Calculated properties

Within r2SCAN meta-GGA, orthorhombic In3Au2AlSb6 (C222) (in the unit cell of In3Ga2AlSb6) is found to have an average nearest-neighbor distance ⟨d_NN⟩ of 2.712 Å and an Au-site bond length averaged over the 4 nearest neighbours of 2.674 Å.
ZnMnTe2 (Pmmm) was studied in optB88-vdW, where its magnetization M equals 0.0 μB per atom.
An ultrathin sheet of molybdenum disulfide (+3% equibiaxial in-plane strain) was studied in DFT-LDA, where its m_h* (harmonic average over directions) equals 2.238 m₀, its E(ε) − E(0) equals 25.68 meV per atom and its mean in-plane 2D stress (positive = tensile) equals 4.829 N/m.
In experiments on Ge (Fd-3m), the volume is 22.64 Å³/atom (298 K, diffraction). Within Tersoff (force field), hexagonal-diamond germanium (initial structure: lonsdaleite) is found to have an average volume per atom of 23 A^3/atom.
trigonal Pb2SnSe3 (P-3m1) was studied in MACE-MPA-0 (machine-learned potential) (remark: without LO-TO splitting), where its highest phonon wavenumber at q = 0 (without LO–TO splitting) equals 162 cm⁻¹.
Cd6Se5Te (R3) (-2% uniaxial strain along [0001]) was studied in MACE-MPA-0 (machine-learned potential), where its E(ε) − E(0) equals 2.051 meV per atom and its uniaxial stress (+ tensile, − compressive) equals -1.039 GPa.
tetragonal ruthenium sesquisilicide was studied in PET-MAD-S 1.6 (machine-learned potential), where its ΔH_f equals -0.6 eV per atom.
monoclinic selenium (C2/m) was studied in PBE+D4 (remark: doubtful: the k-mesh, or the interpolation on it, may be too coarse), where its electronic DOS in a window of about ±0.2 eV centered on the Fermi energy equals 0.152 states/eV per atom and its mean Fermi speed equals 5.676 10⁵ m/s.
Within r²SCAN+D3(BJ), tetragonal CdSn2ZnO4 (P4/nmm) is found to have a ΔH_f of -1.2 eV per atom.
Within WC, orthorhombic Mn2SnS4 (Cmmm) (biaxial ε_∥ = +2.4%, (001) plane) is found to have a maximum spin magnetic moment on a single atom of 4.309 Bohr magnetons.
monoclinic LiCuAg6O4 (C2) was studied in DFT (PBE) (remark: doubtful: the cell's symmetry or starting geometry may have kept it from a lower structure), where its average volume per atom equals 15 A^3/atom.
As measured, unstrained Nb2O5 (phase not stated) has a density of 4.47 g/cm³ (theoretical (fully dense)). orthorhombic niobium pentoxide (Cmmm) (uniaxial strain ε = -2.4% along [100]) was studied in DFT (PBE), where its a-axis lattice constant equals 3.759 Å, its unit-cell parameter b equals 13.38 Å, its lattice parameter c equals 3.886 Å, its calculated density equals 4.519 g/cm^3, its average nearest-neighbor distance ⟨d_NN⟩ equals 1.936 Å and its minimum distance from Nb to its nearest neighbors equals 1.910 Å.
Within MACE-MPA-0 (machine-learned potential), AuScO2 (P4/mmm) (remark: doubtful: it includes the strain energy of another functional's geometry) is found to have a ΔH_f of -1.5 eV per atom.
In experiments on Si3N4 (P31c), the volume is 10.49 Å³/atom (diffraction). alpha-silicon nitride was studied in MACE-MPA-0 (machine-learned potential), where its average volume per atom equals 11 A^3/atom.
B2 rhodium aluminide (Pm-3m) was studied in r²SCAN+rVV10, where its average volume per atom equals 13 A^3/atom.
Ba2SnPbO6 (P4/mmm) was studied in BLYP (remark: doubtful), where its electronic DOS in a window of about ±0.2 eV centered on the Fermi energy equals 0.194 states/eV per atom.
Ba2NdPaO6 (Fm-3m) was studied in MACE-MPA-0 (machine-learned potential), where its lowest optical phonon frequency at Γ (imaginary shown as negative) equals -159.8 cm⁻¹.
Within r2SCAN meta-GGA, monoclinic TaNb2AsO10 (Pm) (remark: doubtful) is found to have a m_h* (harmonic average over directions) of 8.932 m₀.
monoclinic InGa5N6 (Cm) (biaxial ε_∥ = -1%, (001) plane) was studied in GFN1-xTB (tight binding), where its E(ε) − E(0) equals 1.378 meV per atom and its average in-plane stress (tensile positive) equals -1.643 GPa.
hexagonal hafnium nitride (P6_3/mmc) was studied in DFT-LDA, where its electronic DOS in a window of about ±0.2 eV centered on the Fermi energy equals 0.371 states/eV per atom and its mean Fermi speed equals 5.565 10⁵ m/s.
In the lab, unstrained AlN (P63mc) shows a static permittivity of 8.8 (at 10 GHz). Within r²SCAN+D4, 2H-aluminum nitride (biaxial ε_∥ = +2%, (0001) plane) is found to have a low-frequency dielectric constant of 8.
Within DFT (PBE), orthorhombic TiSnS4 (Imma) (biaxial ε_∥ = +1.5%, (100) plane) is found to have an E(ε) − E(0) of 2.395 meV per atom and an average in-plane stress (tensile positive) of 1.242 GPa.
Within DFT (PBEsol), orthorhombic MgTeO4 (Cmcm) is found to have a calculated density of 4.507 g/cm^3, an average nearest-neighbor distance ⟨d_NN⟩ of 1.866 Å, an a-axis lattice constant of 5.666 Å, a unit-cell parameter b of 8.704 Å and a lattice parameter c of 6.453 Å.
Within PET-OMat-S (machine-learned potential), hexagonal HfNbN2 (P-6m2) is found to have an average volume per atom of 11 A^3/atom.
tetragonal sodium yttrium oxide (I4_1/amd) was studied in DFT (PBE), where its calculated density equals 4.313 g/cm^3, its average nearest-neighbor distance ⟨d_NN⟩ equals 2.299 Å, its a-axis lattice constant equals 4.623 Å, its lattice parameter c equals 10.37 Å and its Y-site bond length averaged over the 6 nearest neighbours equals 2.317 Å.
Within RPBE, NaCl-type zinc sulfide (remark: doubtful: it includes the strain energy of another functional's geometry) is found to have an energy relative to the P63mc (form 1) phase of 342.1 meV per atom.
Within DFT-LDA, trigonal NbMoCr2Al2C2 (P3m1) is found to have a calculated E_g of 0.0 eV.
Within PET-OMat-S (machine-learned potential), tetragonal HgZn2Sn3P6 (P-4m2) (biaxial ε_∥ = -3%, (001) plane) is found to have an E(ε) − E(0) of 13.29 meV per atom and an average in-plane stress (tensile positive) of -2.994 GPa.
Within PET-OMAD-S (machine-learned potential), monoclinic In2Al8P5Sb5 (Cm) (uniaxial strain ε = +3% along [010]) is found to have an E(ε) − E(0) of 4.944 meV per atom and a uniaxial stress (+ tensile, − compressive) of 2.123 GPa.
Within DFT (PBEsol), FeNi2O3 (P-3m1) (-0.8% biaxial strain in the (10-10) plane) (remark: not the ground state) is found to have an average volume per atom of 9 A^3/atom.
Within r²SCAN+rVV10, monoclinic WReS4 (Pm) is found to have a calculated E_g of 0.0 eV.
Within HSE06 hybrid DFT, an ultrathin sheet of tin(II) bromide is found to have a calculated minimum direct band gap of 3.470 eV.